Computed values

compound & space group & case & theory & remark & result & experimental value \\
\hline
β-ZrSi & Cmcm & (010) surface, 19.9 Å film & DFT-PBE & - & density of states within about 0.2 eV of the Fermi level 0.584 states/eV per atom & - \\
CdI2-type FeBr$_{2}$ & - & sheet, 3L & rev-vdW-DF2 & - & density of states within about 0.2 eV of the Fermi level 0.954 states/eV per atom; spin polarisation near the Fermi level -100 %; largest spin moment on one atom 3.452 μB & - \\
intermetallic CoGa & - & (110) film, ~12 Å thick, outermost Ga replaced by Ti & DFT-PBEsol & - & density of states within about 0.2 eV of the Fermi level 0.829 states/eV per atom & - \\
TiN (titanium nitride) & - & - & DFT-PBE & - & density of states within about 0.2 eV of the Fermi level 0.408 states/eV per atom; mean Fermi velocity 7.249 10⁵ m/s & - \\
HfTi3 & - & (0001) film, about 9 Å thick, with In for the outermost Hf & DFT-r2SCAN & - & density of states within about 0.2 eV of the Fermi level 0.994 states/eV per atom; spin polarisation near the Fermi level -16.67 %; largest spin moment on one atom 0.829 μB & - \\
ordered In$_{0.25}$Al$_{0.75}$ & - & (0001) film, film thickness ~8 Å & WC & doubtful & density of states within about 0.2 eV of the Fermi level 0.528 states/eV per atom & - \\
tetragonal LiCoAs (lithium cobalt arsenide) & P4/nmm & - & DFT (LDA) & - & density of states within about 0.2 eV of the Fermi level 0.745 states/eV per atom & - \\
cubic intermetallic TaMnIrAl & F$\bar{4}$3m & (110) face, 8.5 Å thin film & DFT (LDA) & doubtful & density of states within about 0.2 eV of the Fermi level 0.870 states/eV per atom & - \\
SrRuO3 & Pnma & (001) surface, 5.5 Å film & DFT-PBE & - & density of states within about 0.2 eV of the Fermi level 0.964 states/eV per atom & - \\
D023 Al$_{3}$Zr & I4/mmm & - & DFT-PBEsol & - & density of states within about 0.2 eV of the Fermi level 0.275 states/eV per atom & - \\
trigonal PbGe$_{3}$ (lead germanide) & P3m1 & - & PBE+D3 & - & density of states within about 0.2 eV of the Fermi level 0.151 states/eV per atom & - \\
TiNiAl4 & Amm2 & - & DFT-PBEsol & - & density of states within about 0.2 eV of the Fermi level 0.545 states/eV per atom & - \\
rhombohedral intermetallic Ni$_{2}$Al$_{5}$ & R$\bar{3}$m & (11$\bar{2}$0) face, 4.3 Å thin film & DFT-r2SCAN & doubtful: the k-mesh, or the interpolation on it, may be too coarse & density of states within about 0.2 eV of the Fermi level 0.546 states/eV per atom & - \\
Cu3Sn & P63/mmc & - & WC & - & density of states within about 0.2 eV of the Fermi level 0.263 states/eV per atom & - \\
orthorhombic VOBr & Pmmn & sheet, 2L & DFT (LDA) & - & density of states within about 0.2 eV of the Fermi level 0.825 states/eV per atom; spin polarisation near the Fermi level 100 %; largest spin moment on one atom 2.112 μB & - \\
monoclinic intermetallic Ag$_{2}$Cu$_{3}$Al$_{5}$ & C2/m & (010) face, 4.1 Å thin film & PBE+D3(BJ) & - & density of states within about 0.2 eV of the Fermi level 0.457 states/eV per atom & - \\
Co & Fm-3m & - & DFT-PBEsol & - & density of states within about 0.2 eV of the Fermi level 1.140 states/eV per atom; mean Fermi velocity 3.758 10⁵ m/s; spin polarisation near the Fermi level -73.02 %; largest spin moment on one atom 1.669 μB & Co (cubic close-packed (fcc), nanocrystalline, Fm-3m): ordered moment 1.8 μB (film, 21.6 nm, for Co, 300 K, SQUID magnetometry) \\
Cu3Al2 & C2/m & (100) surface, 7.1 Å film & DFT-PBE & - & density of states within about 0.2 eV of the Fermi level 0.344 states/eV per atom & - \\
tetragonal intermetallic CuPt & P4/mmm & (110) face, 7.8 Å thin film & DFT-PBE & doubtful & density of states within about 0.2 eV of the Fermi level 0.829 states/eV per atom & - \\
monoclinic CrPAs & C2/m & (100) face, 3.6 Å thin film & DFT-r2SCAN & doubtful & density of states within about 0.2 eV of the Fermi level 0.762 states/eV per atom & - \\
orthorhombic MgNi$_{2}$P (magnesium nickel phosphide) & Pnma & (100) face, 16.0 Å thin film & DFT-r2SCAN & - & density of states within about 0.2 eV of the Fermi level 0.373 states/eV per atom & - \\
gamma-AlTi & P4/mmm & (110) face, 4.0 Å thin film & DFT-r2SCAN & - & density of states within about 0.2 eV of the Fermi level 1.998 states/eV per atom & - \\
tetragonal HfTiCN & P4/mmm & (110) face, 6.7 Å thin film & DFT-r2SCAN & - & density of states within about 0.2 eV of the Fermi level 0.253 states/eV per atom & - \\
orthorhombic FeB (iron boride) & Pnma & - & DFT-PBE & - & density of states within about 0.2 eV of the Fermi level 0.772 states/eV per atom; spin polarisation near the Fermi level -76.05 %; largest spin moment on one atom 1.186 μB & ordered moment 1.1 μB (for Fe, 4 K, magnetisation) \\
trigonal ReSSe & P$\bar{3}$m1 & sheet, 3L & PBE+D3(BJ) & - & density of states within about 0.2 eV of the Fermi level 0.667 states/eV per atom & - \\
orthorhombic intermetallic MgSn & Pmmn & - & DFT-PBEsol & - & density of states within about 0.2 eV of the Fermi level 0.467 states/eV per atom & - \\
tetragonal ordered Zr$_{0.5}$Ti$_{0.5}$N & P4/mmm & (110) face, 6.6 Å thin film & DFT (LDA) & - & density of states within about 0.2 eV of the Fermi level 0.441 states/eV per atom & - \\
Ti2OS2 & P-6m2 & (11-20) surface, 6.7 Å film & DFT-PBE & - & density of states within about 0.2 eV of the Fermi level 0.602 states/eV per atom & - \\
hexagonal SiC & P6$_{3}$/mmc & (10$\bar{1}$0) face, 9.9 Å thin film & DFT (LDA) & - & density of states within about 0.2 eV of the Fermi level 0.430 states/eV per atom & - \\
tetragonal Mn$_{2}$NiSi (manganese nickel silicide) & I$\bar{4}$m2 & (100) face, 5.4 Å thin film & PW91 & - & density of states within about 0.2 eV of the Fermi level 1.123 states/eV per atom; spin polarisation near the Fermi level -2.20 %; largest spin moment on one atom 3.528 μB & - \\
orthorhombic HfZr$_{2}$N$_{3}$ (hafnium zirconium nitride) & Immm & (001) face, 4.8 Å thin film & DFT-PBE & - & density of states within about 0.2 eV of the Fermi level 0.606 states/eV per atom & - \\
hexagonal intermetallic ScHf$_{3}$ & P6$_{3}$/mmc & (0001) face, 10.1 Å thin film & rVV10 & - & density of states within about 0.2 eV of the Fermi level 1.308 states/eV per atom & - \\